Simulation summary

- W4Cr9 (R-3m, no. 166), -0.8% biaxial strain parallel to (0001): r2SCAN volume 12.7 Å^3/atom
- In5AlP6 (Pm, no. 6), +0.75% biaxial strain parallel to (010): PBEsol volume 24.7 Å^3/atom
- Mn2CoN (P-6m2): r²SCAN+rVV10 (remark: doubtful: the run may have ended in a false, metastable or unconverged electronic or spin state) magnetization M 0.93 Bohr magnetons per atom
- MnS2 (P63mc, no. 186), -1.2% biaxial strain parallel to (0001): r²SCAN+rVV10 volume 18.1 Å^3/atom; vs expt.: unstrained MnS2 (Pa-3): volume = 18.76 Å³/atom (diffraction)
- VMnGa (I4mm, no. 107): AM05+SOC DOS near EF (about ±0.2 eV) 1.051 states/eV per atom
- Mg4La4Li3CdIn4 (P-43m, no. 215): HSE06 incompressibility 44 GPa
- Mn2Au4Ag3 (C2/m, no. 12): HSE06 volume 17.3 Å^3/atom
- ZrRuCoGe (P-43m, no. 215): MACE-MPA-0 (machine-learned potential) formation energy per atom -0.48 eV atom⁻¹
- Ba2CdH6 (I4/mmm, no. 139): r2SCAN formation energy per atom -0.43 eV atom⁻¹
- VNi5Cu2 (I4/mmm, no. 139): MACE-MPA-0 (machine-learned potential) volume 11.4 Å^3/atom
- FePt4Pd3 (I4/mmm, no. 139): MACE-MPA-0 (machine-learned potential) (remark: without LO-TO splitting) highest optical phonon frequency at Γ 209 cm-1
- PbZrP2O8 (C2/m): HSE06 formation energy per atom -2.63 eV atom⁻¹
- Zr3Co2Cu (P4/mmm): TM DOS near EF (about ±0.2 eV) 1.023 states/eV per atom
- Co3Sb (Pm-3m, no. 221): PET-OMat-S (machine-learned potential) Voigt–Reuss–Hill shear modulus 81.11 GPa, isotropic Young's modulus in the Voigt–Reuss–Hill (VRH) scheme 208.6 GPa, single-crystal elastic constant C11 235.7 GPa, single-crystal elastic constant C12 125.9 GPa, single-crystal elastic constant C44 105.3 GPa, Poisson's ratio (Hill) 0.286
- LiBa4Bi3O12 (Im-3m, no. 229): PBEsol median optical transition energy E_med 6.129 eV
- C12H32N2O9 (C2, no. 5): rVV10 cell length a 10.13 Å, lattice parameter b 7.316 Å, ρ 1.332 g cm⁻³, mean distance to the closest neighbouring atom 1.091 Å, angle β between the conventional lattice vectors a and c 93.11 °; vs expt.: a = 10.073, b = 7.394, c = 12.194 Å (120 K, X-ray diffraction, on the paper's own axes)
- Al4N2AsSb (P3m1), at 10 GPa: MS2 DOS near EF (about ±0.2 eV) 0.249 states/eV per atom
- Cs2CuIrI6 (Fm-3m, no. 225): r2SCAN ρ 5.949 g cm⁻³, mean distance to the closest neighbouring atom 3.002 Å, cell length a 11.27 Å, I-site bond length averaged over the 2 nearest neighbours 2.818 Å
- Mn4Fe2PbSi (P-4m2): SevenNet-l3i5 (machine-learned potential) (remark: doubtful: it relaxed to a cell whose proportions differ from the given one's by over 8%; without LO-TO splitting) highest optical phonon frequency at Γ 379 cm-1
- SrCu2O2 (I41/amd, no. 141): rigid-ion Morse (force field) (remark: doubtful: it relaxed to a cell whose proportions differ from the given one's by over 8%) volume 13.7 Å^3/atom
- Ca6W2N6O (R-3, no. 148), P = 6 GPa: DD-r²SCANH onset of the high-absorption region (α ≥ 10/μm) 2.787 eV, reflectance at 589 nm 20.12 %, n at 589 nm 2.627, extinction coefficient κ (λ = 589 nm) 0.000, n at 193 nm 2.466, extinction coefficient κ (λ = 193 nm) 1.224
- LiVSe2 (R3m, no. 160), -0.75% biaxial strain parallel to (0001): LDA electron effective mass m* 0.84 m_0
- H-type La2Si2O7 (P-1), +0.8% uniaxial strain along [010]: r2SCAN lowest optical phonon frequency at Γ (imaginary shown as negative) 48.65 cm-1, mean electronic dielectric constant ε∞ 3.445, n∞ (orientational average) 1.856; vs expt.: unstrained La2Si2O7 (phase not stated): refractive index = 1.752 (at 589 nm, least principal value)
- TaMo3Se6Te2 (Cm), -1% uniaxial strain along [100]: rVV10 volume 22.9 Å^3/atom